DFT results

formula & space group & observed & functional & remark & E$_{form}$ [eV/atom] \\
\hline
WC-type ZrTe & - & - & PBE & - & -0.92 \\
HfTiCN & P3m1, #156 & - & SevenNet-l3i5 (machine-learned potential) & - & -1.23 \\
NbRu2Al & Fm-3m & - & PBEsol & - & -0.64 \\
MgCdZnS$_3$ & P3m1, #156 & - & PBEsol & - & -0.93 \\
Nb$_2$TaC$_3$ & P$\bar{3}$m1, #164 & - & PBE & doubtful: it includes the strain energy of another functional's geometry & -0.65 \\
Sc$_2$Fe & I4/mcm, #140 & - & PBEsol & - & -0.09 \\
Hf$_2$CN & R3m, #160 & - & r2SCAN & - & -1.14 \\
ZnTeO$_4$ & P2/c, #13 & - & r2SCAN & - & -1.31 \\
VCoSi & F$\bar{4}$3m, #216 & - & PBE & doubtful: it includes the strain energy of another functional's geometry & -0.52 \\
TaSiC2 & P3m1 & - & r2SCAN+D3(BJ)-ATM & - & -0.11 \\
HfTaVC$_2$ & R3m, #160 & - & PBE & doubtful: it includes the strain energy of another functional's geometry & -0.57 \\
Zn$_2$HgSeTe$_2$ & I$\bar{4}$m2, #119 & - & PBE+D3 & - & -0.45 \\
BaSi & Cmcm, #63 & formation enthalpy -100 kJ/mol, or -0.519 eV per atom (give or take 0.03, by Knudsen effusion) & PBEsol & - & -0.50 \\
Cu$_3$Ni & P$\bar{6}$m2, #187 & - & PBEsol & - & 0.01 \\
TaZn2 & Fd-3m & - & PET-MAD-S 1.6 (machine-learned potential) & - & -0.17 \\
CsCl-type YAu & - & - & PBE & - & -0.90 \\
rock salt SrS & Fm$\bar{3}$m, #225 & formation enthalpy -473 kJ/mol (298 K) & PBE+D3(BJ) & - & -2.33 \\
Sr$_3$CaS$_4$ & Pm$\bar{3}$m, #221 & - & PET-OMAD-S (machine-learned potential) & - & -2.19 \\
TaNbC & P3m1 & - & PET-OMAD-S (machine-learned potential) & - & -0.60 \\
marcasite FeS$_2$ & Pnnm, #58 & formation enthalpy -169.4 kJ/mol (marcasite, 298 K) & PET-OMat-S (machine-learned potential) & - & -0.52 \\
BAl$_2$As$_3$ & P3m1, #156 & - & LDA & doubtful: it includes the strain energy of another functional's geometry & -0.15 \\
Cu$_2$ZnO$_3$ & P$\bar{3}$m1, #164 & - & PBEsol & - & -0.76 \\
HfNiSi & F$\bar{4}$3m, #216 & - & PBE & - & -0.79 \\
WVN & R3m & - & SevenNet-l3i5 (machine-learned potential) & - & -0.40 \\